Calculated properties

AlB2-type scandium diboride (P6/mmm, no. 191) (under +0.75% shear between [11-20] and [1-100]) was studied in DFT (r2SCAN), where its λ equals 0.319 and its 300 K electron mean free path equals 13.47 nm.
body-centered cubic barium was studied in DFT (r2SCAN), where its λ equals 0.216 and its 300 K electron mean free path equals 13.97 nm.
NaCl-type scandium arsenide was studied in DFT (r2SCAN), where its λ equals 0.099 and its 300 K electron mean free path equals 31.26 nm.
Within DFT (r2SCAN), NaCl-type scandium monosulfide (+1.5% uniaxial deformation along [110]) is found to have a λ of 0.951 and a 300 K electron mean free path of 2.485 nm. Experimentally, unstrained ScS (rocksalt, Fm-3m) has an electron–phonon coupling constant of 0.61 (ceramic, by McMillan's formula, specific heat with McMillan formula).
Within DFT (r2SCAN), CsCl-type rhodium aluminide is found to have a λ of 0.116 and a 300 K electron mean free path of 59.80 nm.
Within DFT-PBEsol, orthorhombic osmium diboride is found to have a λ of 0.465 and a 300 K electron mean free path of 6.718 nm. Experiment gives it an electron–phonon coupling constant of 0.5 (by McMillan's formula, inverted McMillan formula).
B2 ScCd was studied in DFT-PBEsol, where its λ equals 0.258 and its 300 K electron mean free path equals 5.370 nm.
Within DFT (r2SCAN), silver is found to have a λ of 0.140 and a 300 K electron mean free path of 49.37 nm. Experiment gives it an electron–phonon coupling constant of 0.13 (recommended thermodynamic lambda).
Within DFT (r2SCAN), CsCl-type TiRu (at 3 gigapascals) is found to have a λ of 0.129 and a 300 K electron mean free path of 37.74 nm.
Within DFT (r2SCAN), antifluorite dirhodium phosphide is found to have a λ of 0.182 and a 300 K electron mean free path of 24.82 nm.
bct indium (+1.5% biaxial strain in (110), no Poisson relaxation) was studied in DFT (r2SCAN), where its λ equals 1.428 and its 300 K electron mean free path equals 6.209 nm. Measurements on unstrained In (fct, I4/mmm) find an electron–phonon coupling constant of 0.834 (tunnelling spectroscopy).
Within DFT-PBEsol, rutile ruthenium dioxide (+1% strain along the [110] axis, no transverse cell relaxation) is found to have a λ of 1.057 and a 300 K electron mean free path of 4.247 nm.
Within DFT-PBEsol, C15 ZrZn2 (Fd-3m) (-3% uniaxial strain along [001]) (remark: doubtful: the k-mesh, or the interpolation on it, may be too coarse) is found to have a λ of 0.718.
Within DFT (r2SCAN), rock-salt tin antimonide is found to have a λ of 0.625 and a 300 K electron mean free path of 9.692 nm. In experiments on SnSb (alloy, R-3m), the electron–phonon coupling constant is 0.52 (by McMillan's formula, inverted McMillan formula).
C15 TaV2 (Fd-3m) was studied in DFT (r2SCAN) (remark: doubtful), where its λ equals 1.172 and its 300 K electron mean free path equals 1.418 nm.
Within DFT (r2SCAN), AlWC2 (P-6m2) (remark: doubtful) is found to have a λ of 0.357.
Within DFT-PBEsol, WC-type molybdenum phosphide (-1.5% uniaxial deformation along [1-100]) is found to have a λ of 0.269 and a 300 K electron mean free path of 11.37 nm.
Within DFT-PBEsol, antiperovskite Ti3InC is found to have a λ of 0.257 and a 300 K electron mean free path of 4.178 nm.
Cu (Fm-3m) (at 8 GPa) was studied in DFT-PBEsol, where its λ equals 0.108 and its 300 K electron mean free path equals 44.27 nm. Experiment gives Cu (Fm-3m) at ambient pressure an electron–phonon coupling constant of 0.13 (tunnelling).
Within DFT-PBEsol, B2 YRh (Pm-3m) is found to have a λ of 0.122 and a 300 K electron mean free path of 21.89 nm.
Within DFT-PBEsol, rock-salt ZrC (Fm-3m) is found to have a λ of 0.172 and a 300 K electron mean free path of 22.15 nm.
Within DFT-PBEsol, A15 trimolybdenum silicide (Pm-3n, no. 223) (same cell size and shape as Mo3Ge) is found to have a λ of 0.427 and a 300 K electron mean free path of 6.974 nm.